Simulation summary

When TiNb3Re4C2 (space group P4mm) is calculated with DFT-r2SCAN, the E_f is -0.42 eV per atom.
When trigonal Cl6Mo2Se6W3 (space group P31m) is calculated with r2SCAN+rVV10, the ρ is 6.48 g/cm3, the energy above the convex hull of competing phases is 12 meV per atom and the E_coh is 4.51 eV per atom.
When tetragonal CaNi2Si2 (space group I4/mmm) is calculated with DFT-r2SCAN, the magnetic moment is 0.00 μ_B/atom.
We ran r2SCAN+rVV10 on monoclinic FeH(OH)F2·H2O (space group Cm) and found that its ρ is 2.67 g/cm3 and its E_coh is 3.87 eV per atom.
We ran r2SCAN+U on tetragonal NiO6SbSr2 (space group I4/m) and found that its calculated smallest direct band-gap energy E_g,dir is 0.78 eV.
When rhombohedral K4S3 (space group R-3m) is calculated with r2SCAN+rVV10, the magnetic moment is 0.00 μ_B/atom.
When tetragonal Ba2H5Ir (space group I4mm) is calculated with DFT-r2SCAN, the calculated smallest direct band-gap energy E_g,dir is 0.46 eV.
We ran DFT-r2SCAN on Mn2RuOs (space group Fm-3m) and found that its E_f is -0.09 eV per atom.
When Hf2FeIr5B2 (space group P4/mbm) is calculated with DFT-r2SCAN, the magnetic moment is 0.38 μ_B/atom.
When rhombohedral CoO2Rb (space group R-3m) is calculated with DFT-PBE, the shear elastic modulus is 73 GPa and the Young's modulus is 183 GPa.
We ran DFT-r2SCAN on rhombohedral sodium hexafluorophosphate (space group R-3) and found that its volume per atom is 12.6 Å³/atom. Experiment gives NaPF6 (Fm-3m) a volume of 13.79 Å³/atom (diffraction).
When ErCo2B2 (space group C2/c) is calculated with DFT-PBE, the ρ is 8.73 g/cm3, the energy above the convex hull of competing phases is 46 meV per atom and the electronic DOS g(E_F) is 0.62 per eV per atom.
When Li2ZnCl4 (space group Fd-3m) is calculated with DFT-r2SCAN, the ρ is 2.67 g/cm3, the energy above the convex hull of competing phases is -4 meV per atom and the E_coh is 3.18 eV per atom.
We ran a study of an altermagnet's splitting in HSE06 (with r2SCAN's k-mesh correction) on tetragonal F6Mn2V (space group P42/mnm) and found that its mean AM spin splitting at the HSE06 level is 0.009 eV.
We ran DFT-r2SCAN on monoclinic LiNaO (space group C2/m) and found that its E_f is -1.57 eV per atom.
We ran r2SCAN+rVV10 on monoclinic Cu2O5Se (space group C2/m) and found that its ρ is 4.79 g/cm3, its energy above the convex hull of competing phases is 25 meV per atom and its E_coh is 3.88 eV per atom.
We ran DFT-r2SCAN on trigonal LiMnTe2 (space group P-3m1) and found that its maximum on-site magnetic moment is 4.15 μ_B, its μ_0M_s is 0.49 T, its abs((N_↑ − N_↓)/(N_↑ + N_↓)) at E_F is 99 % and its energy by which FM order is favored over the best competing order is 39 meV per magnetic atom.
We ran DFT-HSE06 on trigonal H2IN3Sr6 (space group P-3m1) and found that its calculated smallest direct band-gap energy E_g,dir is 2.82 eV.
We ran DFT-r2SCAN on NaSr2Fe2O6 (space group I4/mmm) (remark: the magnetic order is undecided) and found that its maximum on-site magnetic moment is 3.30 μ_B, its μ_0M_s is 0.00 T and its abs((N_↑ − N_↓)/(N_↑ + N_↓)) at E_F is 0.0 %.
When La5SbSe4 (space group I4/mmm) (element: F) is calculated with r2SCAN+rVV10, the absolute value of the volume change per inserted fluorine atom is 5.4 Å³.
We ran DFT-r2SCAN on orthorhombic AgCdO4V (space group Cmcm) and found that its ρ is 5.89 g/cm3, its energy above the convex hull of competing phases is -20 meV per atom and its E_coh is 4.61 eV per atom.
When Li2Ca (space group P63/mmc) is calculated with DFT-r2SCAN, the ρ is 1.03 g/cm3, the E_coh is 1.69 eV per atom and the electronic DOS g(E_F) is 0.70 per eV per atom.
When cubic ordered Ta0.25Nb0.75 (space group Fm-3m) is calculated with DFT-PBE, the E_f is 0.00 eV per atom.
When orthorhombic GaPtSc (space group Pnma) is calculated with DFT-r2SCAN, the ρ is 9.94 g/cm3, the energy above the convex hull of competing phases is -82 meV per atom, the E_coh is 5.33 eV per atom and the electronic DOS g(E_F) is 0.43 per eV per atom.